DFT results

AgCuRu intermetallic (#156)
functional: PBEsol
remark: doubtful
resistivity from phonons at 300 K (in the basal plane): 19.63 μΩ cm
resistivity from phonons at 300 K (along c): 26.64 μΩ cm
electron-phonon coupling constant λ: 0.661
electrons' mean free path at 300 K: 4.351 nm

ZB gallium monoarsenide, sheared by +0.75% between the [110] and [001] axes
functional: GW (G0W0 from PBE)
computed smallest direct gap: 1.185 eV
experimental value: unstrained GaAs (cubic, F-43m): band gap = 1.4 eV (298 K)

LiN3 (R-3m)
functional: PBEsol
static permittivity: 9

TiNb2C (P63/mmc)
functional: PET-OMat-S (machine-learned potential)
volume: 15 Å³ per atom

titanium trialuminide (#65)
functional: LDA
volume: 15 Å³ per atom

Ag3Sn intermetallic (#221)
functional: BLYP
mean Fermi velocity: 10.78 10⁵ m/s

rocksalt scandium monosulphide (#225), at 8 GPa
functional: PBEsol
volume: 16 Å³ per atom
experimental value: ScS (Fm-3m) at ambient pressure: volume = 17.23 Å³/atom (diffraction)

vacancy-ordered double perovskite cesium titanium(IV) chloride, +1.6% (001) biaxial strain
functional: PBE
volume: 34 Å³ per atom
experimental value: unstrained Cs2TiCl6 (Fm-3m): volume = 29.64 Å³/atom (diffraction)

rocksalt caesium hydride
functional: LDA
volume: 28 Å³ per atom
experimental value: volume = 32.40 Å³/atom (diffraction)

hexagonal close-packed elemental potassium
functional: PBE
density of states within about 0.2 eV of the Fermi level: 0.746 states/eV per atom
mean Fermi velocity: 7.901 10⁵ m/s

L12 Pt3Ti (#221)
functional: PET-OMat-S (machine-learned potential)
lowest optical phonon at the zone centre (negative if imaginary): 100.9 cm⁻¹

rocksalt zinc monoselenide
functional: TPSS
mean Fermi velocity: 4.781 10⁵ m/s